Calculated properties

Q: What does DFT (r2SCAN) give for ScFe4Al8 [I4/mmm]?
A: The V/N is 14.2 Å^3/atom.

As measured, Li7O2Br3 (I4/mmm) has a volume of 14.66 Å³/atom (diffraction).
Task: estimate the DFT (r2SCAN) result for Ruddlesden–Popper antiperovskite Li7O2Br3.
Answer: V/N 13.9 Å^3/atom

Task: estimate the DFT (r2SCAN) result for MgNiSnO4 [P4_122].
Answer: V/N 11.4 Å^3/atom

Task: estimate the DFT (r2SCAN) result for Hf2TiO6 [P42/mnm].
Answer: V/N 11.8 Å^3/atom

Q: What does DFT (r2SCAN) give for BiMgO3 [R3]?
A: The V/N is 12.6 Å^3/atom.

When Bi (R-3m) is measured, the volume is 34.99 Å³/atom (4 K, diffraction).
Task: estimate the DFT (r2SCAN) result for rhombohedral Bi.
Answer: V/N 36.8 Å^3/atom

Q: What does DFT (r2SCAN) give for Cd2MnTe3 [I-4m2]?
A: The V/N is 33.9 Å^3/atom.

Task: estimate the DFT (r2SCAN) result for Nb8Mn [C2/m].
Answer: V/N 17.5 Å^3/atom

Q: What does DFT (r2SCAN) give for TiPN3 [C2/c] (ISPIN = 1)?
A: The V/N is 10.5 Å^3/atom.

In experiments on MoCoB (Pnma), the volume is 10.39 Å³/atom (diffraction).
Q: What does DFT (r2SCAN) give for MoCoB [Pnma]?
A: The V/N is 10.1 Å^3/atom.

Task: estimate the r2SCAN+U+rVV10 result for CdI2-type NiO2.
Answer: V/N 9.6 Å^3/atom

Q: What does r2SCANh give for SrAs2O6 [P-31m]?
A: The V/N is 12.3 Å^3/atom.

Task: estimate the DFT (r2SCAN) result for Th3Co2Tl2 [Cmmm].
Answer: V/N 23.9 Å^3/atom

In the lab, Tl2O3 (Ia-3) shows a volume of 14.61 Å³/atom (diffraction).
Task: estimate the DFT (r2SCAN) result for avicennite (Tl2O3).
Answer: V/N 14.9 Å^3/atom

Task: estimate the DFT (r2SCAN) result for Ti6ON5 [C2/m].
Answer: V/N 9.6 Å^3/atom

Task: estimate the hybrid DFT (HSE06) result for Ti2Sn3O10 [P2_1].
Answer: V/N 11.4 Å^3/atom

Task: estimate the DFT (r2SCAN) result for PbMg2Cl6 [P-31m].
Answer: V/N 25.2 Å^3/atom

In experiments on BaYCuTe3 (Cmcm), the volume is 30.44 Å³/atom (diffraction).
Q: What does r2SCAN+rVV10 give for BaYCuTe3 [Cmcm]?
A: The V/N is 31.0 Å^3/atom.

Task: estimate the hybrid DFT (HSE06) result for HgZnS2 [R3m].
Answer: V/N 22.8 Å^3/atom

Q: What does r2SCAN+rVV10 give for MgZnTeSe [R3m]?
A: The V/N is 27.3 Å^3/atom.

Q: What does DFT (r2SCAN) give for AsTe [Fm-3m]?
A: The V/N is 25.7 Å^3/atom.

Measurements on Sr3SiO (Pnma) find a volume of 25.54 Å³/atom (diffraction).
Task: estimate the r2SCAN+rVV10 result for orthorhombic antiperovskite Sr3SiO.
Answer: V/N 25.3 Å^3/atom

Task: estimate the DFT (r2SCAN) result for Ca2ZnSn3 [P63/mmc].
Answer: V/N 27.6 Å^3/atom

Task: estimate the DFT (r2SCAN) result for CaPt3Al2 [P6/mmm].
Answer: V/N 17.6 Å^3/atom

Task: estimate the r2SCAN+rVV10 result for In2GeTe4 [I-4].
Answer: V/N 36.1 Å^3/atom

In the lab, KAlSiO4 (P63) shows a volume of 14.32 Å³/atom (diffraction).
Q: What does DFT (r2SCAN) give for kalsilite (KAlSiO4) [P63]?
A: The V/N is 14.4 Å^3/atom.

As measured, BPO4 (I-4) has a volume of 10.38 Å³/atom (diffraction).
Q: What does r2SCAN+rVV10 give for cristobalite-like BPO4?
A: The V/N is 10.3 Å^3/atom.

Q: What does DFT (r2SCAN) give for Nb4Fe4Si7 [I4/mmm]?
A: The V/N is 13.2 Å^3/atom.

Q: What does DFT (r2SCAN) give for ScTi3N4 [Cmmm]?
A: The V/N is 9.9 Å^3/atom.

Task: estimate the DFT (r2SCAN) result for CuCrTeO6 [P42nm].
Answer: V/N 10.3 Å^3/atom

Task: estimate the r2SCAN+U result for Li2Ni3F8 [P4332].
Answer: V/N 11.2 Å^3/atom

Q: What does DFT (PBEsol) give for In4GeSb2Te [I-42m]?
A: The V/N is 33.5 Å^3/atom.